{"formula": "TiNbCo4", "sg": "F-43m", "xc": "optPBE-vdW", "calculated band-gap energy [eV]": 0.00}
{"formula": "VCo7", "sg": "P-6m2", "xc": "r2SCAN", "remark": "doubtful", "calculated band-gap energy [eV]": 0.00}
{"formula": "CsS3F", "sg": "R3m", "xc": "LAK", "calculated band-gap energy [eV]": 2.14}
{"formula": "CdTiO3", "sg": "Pnma", "xc": "HSE06", "calculated band-gap energy [eV]": 3.70, "expt.": "band gap 2.8 eV (powder, diffuse reflectance)"}